Calculated properties

We ran DFT-r2SCAN on tetragonal Mg-Ag-Au compound Mg2AgAu (P4/mmm, #123) and found that its heat of formation is -0.42 eV atom⁻¹.

We ran r²SCAN+rVV10 on trigonal silver neptunium selenide (Ag2NpSe3) (P31m, #157) and found that its heat of formation is -0.83 eV atom⁻¹.

We ran r²SCAN+rVV10 on monoclinic sodium strontium tantalum sulfide (NaSrTaS4) (P2_1/m, #11) and found that its heat of formation is -1.58 eV atom⁻¹.

When orthorhombic potassium cerium gold selenide (KCeAuSe3) (Cmcm, #63) is calculated with r²SCAN+rVV10, the heat of formation is -1.38 eV atom⁻¹.

We ran DFT-r2SCAN on Rb2HgNp3O12 (C2/m) and found that its heat of formation is -2.44 eV atom⁻¹.

We ran DFT-r2SCAN on tetragonal V-Mo-Ru compound V2MoRu3 (P4/mmm, #123) and found that its heat of formation is -0.17 eV atom⁻¹.

We ran DFT-r2SCAN on tetragonal Zr-Rh-Au-Zn compound ZrRhAuZn (I-4m2, #119) and found that its heat of formation is -0.60 eV atom⁻¹.

When monoclinic Ti-Bi compound Ti5Bi2 (C2/m, #12) is calculated with DFT-r2SCAN, the heat of formation is -0.17 eV atom⁻¹.

We ran DFT-r2SCAN on triclinic Ta7(P2O7)8 (P-1, #2) and found that its heat of formation is -2.49 eV atom⁻¹.

When rhombohedral gadolinium protactinium oxide (GdPaO4) (R-3m, #166) is calculated with DFT-r2SCAN, the heat of formation is -3.97 eV atom⁻¹.

When MgZr6Zn (Pm-3) is calculated with DFT-r2SCAN, the heat of formation is 0.00 eV atom⁻¹.

Experiment gives TiCo (Pm-3m) a formation enthalpy of -82.6 kJ/mol (298 K, direct synthesis calorimetry). When B2 TiCo (Pm-3m, #221) is calculated with DFT-r2SCAN, the heat of formation is -0.41 eV atom⁻¹.

We ran DFT-r2SCAN on orthorhombic Ce5ON4 (Immm, #71) and found that its heat of formation is -2.00 eV atom⁻¹.

We ran DFT-r2SCAN on ScMg2Au8 (C2/m) and found that its heat of formation is -0.51 eV atom⁻¹.

When rhombohedral lithium thallium uranium selenide (LiTl3U3Se8) (R-3m, #166) is calculated with r²SCAN+rVV10, the heat of formation is -1.18 eV atom⁻¹.

When rhombohedral manganese titanium oxide (Mn3TiO8) (R-3m, #166) is calculated with r²SCAN+U+rVV10, the heat of formation is -2.09 eV atom⁻¹.

When monoclinic La-Rh-Cu compound La2Rh2Cu (C2/c, #15) is calculated with DFT-r2SCAN, the heat of formation is -0.60 eV atom⁻¹.

We ran DFT-r2SCAN on tetragonal Mn-Fe-Zn compound MnFeZn (I4mm, #107) and found that its heat of formation is 0.01 eV atom⁻¹.

We ran r²SCAN+rVV10 on SrCaAu2Sb2 (P-3m1) and found that its heat of formation is -0.95 eV atom⁻¹.

We ran r²SCAN+rVV10 on Ba3Pd2P3 (Cmcm) and found that its heat of formation is -1.08 eV atom⁻¹.

When NaOsOCl4 (C2/m) is calculated with r²SCAN+rVV10, the heat of formation is -1.21 eV atom⁻¹.

We ran r²SCAN+rVV10 on monoclinic CuGa2(SeO3)4 (P2_1/c, #14) and found that its heat of formation is -1.18 eV atom⁻¹.

When monoclinic scandium tantalum tungsten carbide (Sc2TaWC4) (P2/m, #10) is calculated with DFT-r2SCAN, the heat of formation is -0.66 eV atom⁻¹.

We ran r²SCAN+rVV10 on trigonal cesium lithium actinium antimonide (CsLi2AcSb2) (P-3m1, #164) and found that its heat of formation is -0.97 eV atom⁻¹.

We ran r²SCAN+U on triclinic calcium vanadium oxide (CaVO3) (P-1, #2) and found that its heat of formation is -2.88 eV atom⁻¹.

We ran DFT-r2SCAN on tetragonal Y3CSb (P4/mbm, #127) and found that its heat of formation is -0.79 eV atom⁻¹.

We ran DFT-r2SCAN on orthorhombic SrScCmO4 (Cmc2_1, #36) and found that its heat of formation is -3.45 eV atom⁻¹.

We ran DFT-r2SCAN on rhombohedral ordered Mg0.75Cd0.25CO3 (R32, #155) and found that its heat of formation is -2.03 eV atom⁻¹.

When cubic Ti-Rh-Zn compound TiRhZn4 (F-43m, #216) is calculated with DFT-r2SCAN, the heat of formation is -0.33 eV atom⁻¹.

We ran r²SCAN+rVV10 on Cs2CdPH (P21/m) and found that its heat of formation is -0.38 eV atom⁻¹.

When Ag6InSn (P-6m2) is calculated with DFT-r2SCAN, the heat of formation is -0.01 eV atom⁻¹.

When monoclinic copper zinc tungsten oxide (CuZn2WO6) (P2_1/c, #14) is calculated with DFT-r2SCAN, the heat of formation is -1.67 eV atom⁻¹.